First-principles data

CuAg2TeS3I [Cm] / GGA-PBE / computed direct gap E_g,dir: 0.735 eV
WMoTe4 [P-6m2], at 1 GPa / GW (G0W0 from PBE) / computed direct gap E_g,dir: 1.258 eV
Mg3As2 [Pn-3m], (001) in-plane biaxial strain of +2.4% / SCAN / computed direct gap E_g,dir: 1.046 eV; vs measured: unstrained Mg3As2 (cubic, Ia-3): band gap = 2.6 eV
GeSiO4 [Cmmm], under biaxial strain of +2% in the (001) plane, other dimensions fixed / HSE06@PBE / computed direct gap E_g,dir: 4.574 eV
WMoS2Se2 [P3m1] / HSE06@PBE / computed direct gap E_g,dir: 2.117 eV; vs measured: WMoS2Se2 (alloy, P63/mmc): optical gap = 1.74 eV (nanostructure, UV-Vis absorbance)
14H-SiC [P3m1], -1.6% uniaxial strain parallel to [1-100] / GGA-PBEsol / computed direct gap E_g,dir: 2.754 eV; vs measured: unstrained SiC (cubic, F-43m): smallest direct gap = 6.0 eV (300 K)
ScGaN2 [P3m1] / GGA-PBEsol / computed direct gap E_g,dir: 2.272 eV
Au2S [Pn-3m] / PW91 / computed direct gap E_g,dir: 1.951 eV